Computed values

- orthorhombic Li3Sc3Pd2PtSi3 (Imm2, #44): HSE06 calculated smallest valence-to-conduction band gap at the same k-point 1.281 eV
- trigonal NaLi2AcP2 (P-3m1, #164), -0.8% strain applied along the [0001] axis: PBEsol absorption edge at α = 10 μm⁻¹ 1.435 eV, R at 589 nm 37.78 %, n(589 nm) 3.742, imaginary refractive index (589 nm) 1.253, n(193 nm) 1.121, imaginary refractive index (193 nm) 2.326
- trigonal zinc oxide (P3m1, #156): HSE06 calculated smallest valence-to-conduction band gap at the same k-point 2.450 eV, median optical excitation energy 10.22 eV; vs observed: ZnO (P63mc): band gap = 3.35 eV (300 K)
- Tm3PbGe (Pm-3m): MVS density of electronic states g(E) within roughly 0.2 eV on either side of the Fermi level 3.047 states/eV per atom, near-EF spin polarization -94.94 %, highest spin magnetic moment among all atomic sites 2.272 μB
- tetragonal Ni2AuCuN (P4/mmm, #123): PBEsol ρ 11.79 g cm⁻³, ⟨dNN⟩ 2.048 Å, cell parameter a 3.752 Å, lattice parameter c 3.920 Å, average distance from the Ni site to its 2 nearest neighbors 1.876 Å
- orthorhombic Fe7Ni (Pmmm, #47): LDA density of electronic states g(E) within roughly 0.2 eV on either side of the Fermi level 0.922 states/eV per atom, near-EF spin polarization -26.90 %, highest spin magnetic moment among all atomic sites 2.696 μB
- triclinic CuGaClBr3 (P1, #1): PBEsol cell parameter a 5.654 Å, unit-cell edge length b 5.735 Å, lattice parameter c 6.525 Å, ρ 4.031 g cm⁻³
- orthorhombic MnFe3P4 (Pmm2, #25): r2SCAN (remark: without LO-TO splitting) maximum zone-center phonon frequency (no LO-TO splitting) 407 cm^-1
- tetragonal V2RhPt (P4/mmm, #123): PET-OMat-S (machine-learned potential) C44 142.9 GPa, νH 0.285, aggregate compressional wave velocity VP 5.621 km/s, vt (polycrystal) 3.085 km/s, θD^el 425.0 K
- cubic CaLaAuCd (F-43m, #216), fixed CaLaAuZn cell: HSE06 density of electronic states g(E) within roughly 0.2 eV on either side of the Fermi level 0.538 states/eV per atom, mean Fermi velocity ⟨vF⟩ 4.996 10⁵ m/s
- rhombohedral PbMgSSe (R3m, #160), pressurized to 4 GPa: PET-OMAD-S (machine-learned potential) atomic volume 21.4 A^3/atom
- tetragonal NbIr3Al2 (P4/mmm, #123): HSE06 density of electronic states g(E) within roughly 0.2 eV on either side of the Fermi level 0.193 states/eV per atom
- InYAl2N4 (P3m1), -1.5% biaxial strain in the (0001) plane: GW (G0W0@PBEsol) calculated energy band gap 2.23 eV
- LuZnGe (P63/mmc): PBEsol+SOC density of electronic states g(E) within roughly 0.2 eV on either side of the Fermi level 0.473 states/eV per atom
- Gd3YCd12 (P-6m2): PBEsol formation energy from the elements -0.31 eV atom⁻¹
- RbLiAg2Se2 (C2/m): GW (G0W0@r²SCAN) calculated energy band gap 3.52 eV
- orthorhombic TiNi5Cu10 (Cmmm, #65): EAM (force field) atomic volume 11.8 A^3/atom
- monoclinic Nb3PtO8 (Cm, #8): PBEsol lowest ω_opt(Γ) (< 0 if imaginary) 10.89 cm^-1
- monoclinic AgCu2Sn4 (C2/m, #12), fixed NiCu2Sn4 cell: r2SCAN ⟨dNN⟩ 2.686 Å, average distance from the Ag site to its 8 nearest neighbors 2.740 Å
- hexagonal InAl3S4 (P6_3mc, #186), ε_biax = +3% in the (0001) plane: rev-vdW-DF2 average of the two in-plane principal stresses (tension taken as positive) 3.292 GPa
- tetragonal Ba3Hf2S7 (I4/mmm, #139), [110], [001] shear strain component = +1.2%: r2SCAN electron effective mass m* 0.28 m_0
- InScGe2O7 (C2), on the lattice of YScGe2O7: r2SCAN vt (polycrystal) 3.372 km/s, θD^el 475.9 K
- LiUO3 (R-3c): PBEsol C44 71.38 GPa, νH 0.302, aggregate compressional wave velocity VP 5.146 km/s, vt (polycrystal) 2.742 km/s, θD^el 390.9 K
- Ag2CdBr2I2 (P1): PBEsol atomic volume 33.2 A^3/atom
- tetragonal Ni8Cd (I4/mmm, #139): HISS (remark: doubtful: the cell isn't fully relaxed) magnetization M 0.87 μ_B/atom
- trigonal Ni5Al3 (P3m1, #156): HISS (remark: doubtful: the cell isn't fully relaxed) calculated energy band gap 0.00 eV
- rhombohedral LiRuPb2O6 (R3, #146): MS-B86bl (remark: doubtful: it includes the strain energy of another functional's geometry) formation energy from the elements -0.98 eV atom⁻¹
- orthorhombic ZrRhPdCu (Pmmm, #47): LDA density of electronic states g(E) within roughly 0.2 eV on either side of the Fermi level 0.193 states/eV per atom, mean Fermi velocity ⟨vF⟩ 4.268 10⁵ m/s
- Ba2MnSe4 (Fmmm): r2SCAN (remark: not the ground state) cell parameter a 7.015 Å, unit-cell edge length b 7.019 Å, lattice parameter c 16.21 Å, ρ 5.372 g cm⁻³, ⟨dNN⟩ 2.726 Å
- tetragonal SrCu2GeS4 (I-42m, #121): HSE06 atomic volume 20.6 A^3/atom; vs observed: SrCu2GeS4 (P32): volume = 20.81 Å³/atom (diffraction)
- tetragonal Ba3Pb5O8 (I4mm, #107): DD-r²SCANH absorption edge at α = 10 μm⁻¹ 3.412 eV, R at 589 nm 17.37 %, n(589 nm) 2.429, imaginary refractive index (589 nm) 0.000, n(193 nm) 2.101, imaginary refractive index (193 nm) 1.546
- hexagonal Cu7Ag (P-6m2, #187), ε_biax = -0.75% in the (10-10) plane: GFN1-xTB (tight binding) elastic strain energy 0.453 meV/atom, average of the two in-plane principal stresses (tension taken as positive) -0.692 GPa